Calculated properties

r2SCAN gives Re2GeSi [P-6m2] an atomic volume of 14.7 A^3/atom.
PBEsol gives Re4MoSi3 [#140] an atomic volume of 13.5 A^3/atom.
r2SCAN gives LiGeAsO5 [P-1] an atomic volume of 10.4 A^3/atom.
HSE06 gives Cu2RbSiS2F3 [#81] an atomic volume of 25.0 A^3/atom.
r2SCAN+U predicts that Cr2SnO6 [P42/mnm] has an atomic volume of 10.3 A^3/atom.
r2SCAN+rVV10 gives TlNbO2F2 [Cc] an atomic volume of 16.8 A^3/atom.
r2SCAN gives PtCo3Fe8 [#139] an atomic volume of 12.0 A^3/atom.
r2SCAN+rVV10 predicts that InSb3O6 [#5] has an atomic volume of 15.5 A^3/atom.
r2SCAN+U predicts that GdTiMoO6 [Pna21] has an atomic volume of 11.8 A^3/atom.
r2SCAN+rVV10 predicts that YCa2AsSe2 [#71] has an atomic volume of 25.4 A^3/atom.
r2SCAN gives AlNiTa [#216] an atomic volume of 15.8 A^3/atom.
r2SCAN gives AlB2 [P6/mmm] an atomic volume of 8.4 A^3/atom.
rev-vdW-DF2 gives GeSiBr [P63/mmc] an atomic volume of 26.1 A^3/atom.
r2SCAN+rVV10 predicts that MgBa2AsP [#36] has an atomic volume of 31.2 A^3/atom.
r2SCAN predicts that Fe3TiSi2 [#164] has an atomic volume of 10.9 A^3/atom.
r2SCAN+U predicts that FeYBa2O6 [#225] has an atomic volume of 13.8 A^3/atom.
r2SCAN+rVV10 predicts that ordered CdSb0.75As0.25 [#4] has an atomic volume of 27.4 A^3/atom.
HSE06 predicts that AgNa2PO4 [#31] has an atomic volume of 13.9 A^3/atom.
r2SCAN+U predicts that VPbTl2O4 [#11] has an atomic volume of 21.8 A^3/atom.
r2SCAN+rVV10 predicts that SnIn4KTe6 [#164] has an atomic volume of 31.2 A^3/atom.
HSEsol predicts that CsCN3 [P-1] has an atomic volume of 19.0 A^3/atom.
r2SCAN predicts that V3CrCa4O12 [#2] has an atomic volume of 10.6 A^3/atom.
r2SCAN+rVV10 predicts that Al3NiDy3Ge2 [#189] has an atomic volume of 18.9 A^3/atom.
When MoS2 (P63/mmc) is measured, the volume is 17.86 Å³/atom (diffraction). r2SCAN+rVV10 gives 2H-MoS2 [P63/mmc] an atomic volume of 18.2 A^3/atom.